Calculations on the bismuth ruthenium aluminum oxide Bi2RuAlO6 (#225) with DFT-PBEsol yield a formation enthalpy of -1.47 eV per atom. Calculations on SrCaSn2O6 (P4/mmm) with DFT-r2SCAN yield a formation enthalpy of -2.39 eV per atom. Calculations on the lithium zinc iron fluoride LiZnFeF6 (#163) with PBE+U yield a formation enthalpy of -2.76 eV per atom. Calculations on cubic ReO3 (#221) with DFT-PBE yield a formation enthalpy of -1.65 eV per atom. In experiments on it, the formation enthalpy is -588.9 kJ/mol (298 K, Barin thermochemical tables). Calculations on the indium aluminum phosphide In2AlP3 (#164) with DFT-PBEsol yield a formation enthalpy of -0.12 eV per atom. Calculations on V4WCN4 (#156) with DFT-PBEsol (remark: doubtful) yield a formation enthalpy of -0.96 eV per atom. With DFT-PBE, we obtain for Zn3SeTe2 (#44) a formation enthalpy of -0.53 eV per atom. Calculations on Y3InN4 (Pm-3m) with PET-OMAD-S (machine-learned potential) yield a formation enthalpy of -1.34 eV per atom. With PET-OMat-S (machine-learned potential), we obtain for PVSe4 (#187) (remark: doubtful: it includes the strain energy of another functional's geometry) a formation enthalpy of -0.16 eV per atom. With DFT-PBE, we obtain for Hg2SSe (Amm2) (remark: doubtful: it includes the strain energy of another functional's geometry) a formation enthalpy of 0.07 eV per atom. With MACE-MPA-0 (machine-learned potential), we obtain for CsGaOS (#25) a formation enthalpy of -1.15 eV per atom. Calculations on the mercury phosphide Hg3P2 (#224) with optB86b-vdW (remark: doubtful: it includes the strain energy of another functional's geometry) yield a formation enthalpy of 0.49 eV per atom. With DFT-PBE, we obtain for an atomically thin sheet of zinc chloride ZnCl2 a formation enthalpy of -1.16 eV per atom. Calculations on SrAg4CTe (#160) with PW91 (remark: doubtful: it includes the strain energy of another functional's geometry) yield a formation enthalpy of 0.26 eV per atom. Calculations on the K-Bi compound K3Bi2 (#15) with DFT-PBEsol yield a formation enthalpy of -0.35 eV per atom. Calculations on Bi2Te3-type In2Te3 with r2SCAN+D3(BJ)-ATM (remark: doubtful: it includes the strain energy of another functional's geometry) yield a formation enthalpy of -0.36 eV per atom. As measured, In2Te3 (F-43m) has a formation enthalpy of -191.6 kJ/mol (298.15 K).